Simulation summary

[GGA-PBEsol] ordered Ba0.5Sr0.5TiO3 [P4mm], -0.8% (001) biaxial strain: volume per atom = 12.1 A^3/atom
[r²SCAN] FePt2Ni [P4/mmm]: volume per atom = 13.5 A^3/atom
[GGA-PBEsol] tin monoselenide (SnSe) [Pm-3m]: volume per atom = 23.4 A^3/atom [measured: SnSe (Fm-3m): volume = 27.27 Å³/atom (diffraction)]
[CHGNet 0.3.0 (machine-learned potential)] triple perovskite barium nickel niobate, -0.75% [11-20] uniaxial strain: volume per atom = 14.1 A^3/atom
[GGA-PBEsol] Ba2Fe13O22 [Cmce] (remark: doubtful): volume per atom = 9.7 A^3/atom
[vdW-DF] ScAuTe2 [R-3m]: volume per atom = 28.9 A^3/atom
[GGA-PBEsol] Co2PtPd [P4/mmm]: volume per atom = 12.8 A^3/atom
[r²SCAN] TbMnSb2 [P4/nmm], +2.4% (001) biaxial strain: volume per atom = 25.3 A^3/atom
[LDA] calcium indate (CaIn2O4) [R-3m]: volume per atom = 14.4 A^3/atom
[EAM (force field)] Fe4Pt5Ni [P4/mmm], under an applied pressure of 3 GPa: volume per atom = 12.6 A^3/atom
[r²SCAN] CmS2 [P2_1/m]: volume per atom = 20.8 A^3/atom
[PBEsol+D3] C7H13Cl2N [P2_12_12_1]: volume per atom = 8.7 A^3/atom [measured: volume = 9.96 Å³/atom (293 K, diffraction)]
[LDA] GeSi13 [Cm], under an applied pressure of 0.5 GPa: volume per atom = 19.6 A^3/atom
[GGA-PBEsol] lanthanum hafnate (La2Hf2O7) [P2_1]: volume per atom = 14.0 A^3/atom
[r²SCAN] HfZrAg [I4mm]: volume per atom = 20.8 A^3/atom
[r²SCAN] ZrCu2Pb [P6_3/mmc]: volume per atom = 17.7 A^3/atom